## Ga7N2P3As2 (space group #8)
GFN1-xTB (tight binding) results
Voigt–Reuss–Hill shear modulus: 37.31 GPa
aggregate Young's modulus Y (VRH): 94.83 GPa

## SrLa2TiO6 (space group #155)
AM05 results
remark: doubtful
m_h* (harmonic average over directions): 4.063 m_e

## wurtzite AlN (space group #186), biaxially strained by +1.2% in the (0001) plane
DFT (r2SCAN) results
min. optical phonon freq. at Γ (imag. as negative): 253.4 cm^-1
average electronic part of the relative permittivity: 4.229
experiment: unstrained AlN (P63mc): electronic permittivity = 4.6

## Ge15Si (space group Pm), -1.5% uniaxial strain along [010]
DFT (PBEsol) results
volume: 22.6 Å^3/atom

## FeGa2Te4 (space group #111), under an applied pressure of 1.5 GPa
DFT (PBE) results
largest atomic spin magnetic moment: 3.048 μB

## CuPt-ordered InGaSb2 (space group #160)
DFT (PBE) results
calculated density: 5.341 g/cm3
average nearest-neighbor distance ⟨d_NN⟩: 2.741 Å
a: 4.546 Å
lattice constant c: 22.30 Å
shortest Ga nearest-neighbor distance: 2.692 Å

## PbSrHf2O6 (space group #123), under an applied pressure of 3 GPa
TPSS results
volume: 13.8 Å^3/atom

## zinc-blende SiC, (110)-plane biaxial strain: +3%, cell clamped out of plane
DFT (PBEsol) results
static dielectric constant ε_0: 10.8
experiment: unstrained SiC (3C, F-43m): static permittivity = 9.7 (300 K)

## Cd2Zn2S3Se (space group #156), uniaxially strained by +0.5% along [0001]
DFT (PBEsol) results
volume: 22.8 Å^3/atom

## alpha-SnSe
DFT (LDA) results
volume: 25.1 Å^3/atom
experiment: SnSe (Fm-3m): volume = 27.27 Å³/atom (diffraction)

## wurtzite SiGe (space group #186)
PBE+SOC results
volume: 22.1 Å^3/atom

## IrPt3Ni4Si8 (space group #6), uniaxially strained by -0.8% along [100]
DFT (PBEsol) results
maximum first-shell bond length around silicon: 2.856 Å
average Poisson strain: 0.233 %

## Ba2AuInCl8 (space group #99), under an applied pressure of 1 GPa
PBE+D4 results
remark: doubtful
N(E) within ~0.4 eV of E_F: 0.124 states/eV per atom

## V5B2Si T2 phase, uniaxially strained by -1% along [110]
DFT (PBE) results
volume: 11.2 Å^3/atom
experiment: unstrained V5B2Si (I4/mcm): volume = 11.38 Å³/atom (diffraction)

## ZnGeN2 (space group #160), biaxially strained by -0.8% in the (0001) plane
DFT (LDA) results
min. optical phonon freq. at Γ (imag. as negative): 122.6 cm^-1

## Pd2GeSi (space group #31), (001)-plane biaxial strain: +1.5%, cell clamped out of plane
DFT (r2SCAN) results
N(E) within ~0.2 eV of E_F: 0.237 states/eV per atom
energy relative to the unstrained structure: 6.426 meV per atom
mean biaxial stress (tension positive): 4.429 GPa

## K2WO4 (space group Fd-3m)
DFT (PBE) results
volume: 18.3 Å^3/atom
experiment: K2WO4 (C2/m): volume = 18.36 Å³/atom (diffraction)

## WO3 (space group Pm-3m)
GW (G0W0@PBE) results
calculated electronic band gap: 1.05 eV
experiment: WO3 (phase not stated): band gap = 2.8 eV (orthorhombic)

## SnGe6Pb (space group #156)
r2SCAN+rVV10 results
N(E) within ~0.2 eV of E_F: 0.242 states/eV per atom

## wurtzite BP (space group P63mc)
DFT (PBEsol) results
calculated density: 3.005 g/cm3
average nearest-neighbor distance ⟨d_NN⟩: 1.952 Å
a: 3.180 Å
lattice constant c: 5.275 Å
average P-site bond length (4 nearest neighbors): 1.957 Å
experiment: BP (cubic, F-43m): density = 2.97 g/cm³ (theoretical density)

## Pb2SSe (space group #166)
DFT (PBE) results
a: 4.322 Å
lattice constant c: 21.18 Å
calculated density: 7.642 g/cm3
average nearest-neighbor distance ⟨d_NN⟩: 3.037 Å

## HfSSe (space group #187)
DFT (LDA) results
remark: doubtful: it includes the strain energy of another functional's geometry
E_form: -1.31 eV atom⁻¹

## In2AlSb3 (space group #119)
PET-OMat-S (machine-learned potential) results
Voigt–Reuss–Hill shear modulus: 20.29 GPa
aggregate Young's modulus Y (VRH): 52.01 GPa
C11: 71.00 GPa
C12: 17.24 GPa
C13: 31.13 GPa
C33: 56.94 GPa

## CuAl (space group #187), uniaxially strained by -2.25% along [0001]
DFT (LDA) results
volume: 12.7 Å^3/atom
experiment: unstrained CuAl (C2/m): volume = 14.03 Å³/atom (diffraction)

## ScGaAl2N4 (space group #6), biaxially strained by +4.5% in the (010) plane
DFT (r2SCAN) results
remark: doubtful
m_h* (harmonic average over directions): 1.259 m_e

## L12 Ni3Pt (space group #221)
vdW-DF-C09 results
volume: 11.7 Å^3/atom

## 2H-LiNbS2, uniaxially strained by -3.6% along [11-20]
DFT (PBEsol) results
energy relative to the unstrained structure: 12.81 meV per atom
longitudinal stress in uniaxial tension (+) or compression (−): -7.413 GPa

## La2AgZnSb4 (space group #115), biaxially strained by -3% in the (001) plane
LAK results
N(E) within ~0.2 eV of E_F: 0.197 states/eV per atom

## MgZn2O3 (space group Cmc21)
DFT (PBE) results
a: 3.297 Å
lattice parameter b: 17.04 Å
lattice constant c: 5.264 Å
calculated density: 4.561 g/cm3
average nearest-neighbor distance ⟨d_NN⟩: 1.993 Å
distance from magnesium to the closest atom in its first coordination shell: 1.986 Å

## Sr4ZrSn3O12 (space group Pmmm), at 2 GPa
DFT (PBEsol) results
calculated electronic band gap: 2.27 eV

## beta-GaSe (space group P63/mmc)
r2SCAN+D3(BJ) results
calculated electronic band gap: 1.49 eV
experiment: band gap = 2.0 eV

## chalcopyrite CuAlS2
DFT (PBE) results
m_h* (harmonic average over directions): 0.726 m_e
experiment: hole mass = 1.1 m_e (single crystal, heavy holes, topmost valence band V1, from exciton translation mass 1.0-1.3, exciton reflectivity analysis)